Calculated properties

cassiterite (O2Sn), +1% biaxial strain in the (100) plane by mBJ => calculated bandgap 2.94 eV [experimental value: unstrained O2Sn (rutile, P42/mnm): band gap = 3.8 eV (powder, UV-vis-NIR diffuse reflectance)]
CuIrN2Sr2 in Pmmm by DFT (r2SCAN) => E_form -0.62 eV atom⁻¹
cubic Al3Ti, +0.5% uniaxial strain along [110] by HSE12s => near-Fermi-level density of states (DOS, window half-width ≈ 0.2 eV) 0.497 states/eV per atom, average band velocity magnitude at EF 5.837 10⁵ m/s, strain energy Es 0.209 meV atom⁻¹, tension-positive uniaxial stress 0.916 GPa
Ca3N6W2 in I4/mmm, -3.6% biaxial strain in the (001) plane by DFT (r2SCAN) => min. optical phonon freq. at Γ (imag. as negative) 73.89 1/cm
AsCdGeP in I2_12_12_1 by B3PW91 => calculated bandgap 1.32 eV
C2GeSbTi4 in P-6m2 by DFT (r2SCAN) => E_form -0.85 eV atom⁻¹
CGaW2 in P6_3/mmc, at 4.5 GPa by AM05 => calculated bandgap 0.00 eV
Zr4In2CO in P-3m1 by DFT-PBEsol => K0 134 GPa
Ge4Sn in R3m by DFT (LDA) => near-Fermi-level density of states (DOS, window half-width ≈ 0.2 eV) 0.037 states/eV per atom
Nb2Pt in I4/mcm by HISS+SOC => near-Fermi-level density of states (DOS, window half-width ≈ 0.2 eV) 0.545 states/eV per atom
CdBe3S3Se in Pmm2, -1.5% uniaxial strain along [100] by MACE-MPA-0 (machine-learned potential) => strain energy Es 1.338 meV atom⁻¹, tension-positive uniaxial stress -1.620 GPa
In2N4ScY in I-4m2, +4.5% biaxial strain in the (001) plane by MS0 => mean atomic volume 13.7 Å³ per atom
Be2CdSe4Zn in R3m by DFT-PBEsol => average electron effective mass 0.14 m0
NbTa in Cmmm, on the lattice of NbMo by hybrid DFT (HSE06) => calculated bandgap 0.00 eV
CaCrMnP2 in I-4m2, +3% biaxial strain in the (100) plane, other dimensions held by PET-OMat-S (machine-learned potential) (remark: without LO-TO splitting) => top zone-centre optical mode 379 1/cm
Y2Zn3Al in Cm by PET-OMAD-S (machine-learned potential) => mean atomic volume 19.5 Å³ per atom
Ca2KRbSb2 in P4mm by DFT (LDA) => calculated minimum direct band gap 1.528 eV
AlO4V in F-43m by r2SCAN+D3(BJ)-ATM => min. optical phonon freq. at Γ (imag. as negative) -40.71 1/cm, average high-frequency dielectric constant 2.444, direction-averaged n(0) 1.563, signed birefringence (nε − nω) 0.000
AuLaSe2 in C2/m, on the lattice of LaAuS2 by DD-PBE0 => calculated bandgap 1.95 eV
Mn5Pt in Cmmm by DFT-PBEsol (remark: doubtful) => mass density 11.06 g/cm³, ⟨dNN⟩ 2.519 Å, lattice parameter along the a axis 3.621 Å, lattice constant b 10.90 Å, unit cell dimension c 3.572 Å, average distance from the Mn site to the atoms in its nearest-neighbour shell 2.675 Å
Ga2PSb in R3m, +2.4% biaxial strain in the (0001) plane, other dimensions held by MACE-MPA-0 (machine-learned potential) => min. optical phonon freq. at Γ (imag. as negative) 39.48 1/cm
Ag2BeSnTe4 in I-4 by HISS+SOC => hole conductivity effective mass (directional harmonic mean) 0.231 m0
Ge2W in I4/mmm, +1.5% uniaxial strain along [100] by DFT (r2SCAN) => near-Fermi-level density of states (DOS, window half-width ≈ 0.2 eV) 0.206 states/eV per atom, average band velocity magnitude at EF 4.592 10⁵ m/s, strain energy Es 3.060 meV atom⁻¹, tension-positive uniaxial stress 4.399 GPa
Ag2AlLaMg in I-4m2 by PET-OMat-S (machine-learned potential) => min. optical phonon freq. at Γ (imag. as negative) 74.17 1/cm
Au3NbTe4 in P-43m by DFT (LDA) (remark: doubtful) => average electron effective mass 0.97 m0
Cd4GeO8Sn in C2/m, +0.5% biaxial strain in the (010) plane by DFT (r2SCAN) => mean atomic volume 13.4 Å³ per atom
WRh2Cu in Fmmm by r2SCAN+SOC => near-Fermi-level density of states (DOS, window half-width ≈ 0.4 eV) 0.448 states/eV per atom
SrAgGa in Imm2 by hybrid DFT (HSE06) => near-Fermi-level density of states (DOS, window half-width ≈ 0.2 eV) 0.396 states/eV per atom
Al5AsGaSb5 in Cm by DFT (r2SCAN) => hole conductivity effective mass (directional harmonic mean) 0.189 m0
Mg2AlNbO6 in Fm-3m by SOGGA => min. optical phonon freq. at Γ (imag. as negative) -309.4 1/cm, average high-frequency dielectric constant 4.775, direction-averaged n(0) 2.185, signed birefringence (nε − nω) 0.000
AlO6ScY2 in C2/m by DFT (r2SCAN) => average electron effective mass 0.98 m0
HfZr2TiO8 in Pm, +3% biaxial strain in the (001) plane, other dimensions held by hybrid DFT (HSE06) => calculated minimum direct band gap 4.995 eV